Q: What does HSE06 hybrid DFT give for an Ag_Cu^{0} center in Ag1 Au4 Cu2 in Pbam (28-atom cell)?
A: The DOS near EF (about ±0.4 eV) is 0.254 states/eV per atom.

Q: What does r2SCAN meta-GGA give for a neutral Nb-on-Fe antisite (site 1 of 4) in Y3NbFe8 in Cm (36-atom cell, from the pure elements)?
A: The E_f is 0.6 eV.

Q: What does rVV10 give for Ta substituting for Se in beta-InSe in P63/mmc (1 in 16) (remark: doubtful: the moment doesn't fit the electron count, so bands are partly filled on this k-mesh)?
A: The calculated highest occupied to lowest unoccupied eigenvalue gap is 0.000 eV.

Task: estimate the DFT (PBEsol) result for a Zn_Ni center in As2 Ca1 Ni2 Y1 in P6_3/mmc (1 in 12).
Answer: DOS near EF (about ±0.4 eV) 0.505 states/eV per atom

Task: estimate the PET-OMAD-S (machine-learned potential) result for Ca1 Li4 Sc3 in Cmmm.
Answer: Debye temperature from elastic constants 321.6 K

Task: estimate the optB86b-vdW result for RuCrO4 in Cmmm (remark: doubtful: it includes the strain energy of another functional's geometry).
Answer: heat of formation -1.6 eV/atom

Q: What does MACE-MPA-0 (machine-learned potential) give for pyrite-type RuS2?
A: The volume is 15 A^3/atom.
In experiments on it, the volume is 14.72 Å³/atom (diffraction).

Task: estimate the GFN1-xTB (tight binding) result for Mo3 S7 Se1 Ti1 in Pm (remark: doubtful: it relaxed to a cell whose proportions differ from the given one's by over 8%).
Answer: DOS near EF (about ±0.4 eV) 0.459 states/eV per atom

Task: estimate the DFT (PBEsol) result for the (001) surface of Cu2 Ge1 Pd6 in C2/m (15.4 Å film).
Answer: DOS near EF (about ±0.2 eV) 0.581 states/eV per atom

Q: What does DFT (PBEsol) give for Ag1 Au1 Pt1 Zn1 in P4mm?
A: The lowest zone-center optical phonon frequency (negative if imaginary) is 63.00 cm⁻¹.

Q: What does r2SCAN+SOC give for the (110) surface of Pd3CuGa2 in P4/mmm (8.9 Å film)?
A: The electron work function is 4.8 eV.

Q: What does MACE-MPA-0 (machine-learned potential) give for Al2 Ga2 Mg1 O8 Zn1 in Imm2?
A: The volume is 10 A^3/atom.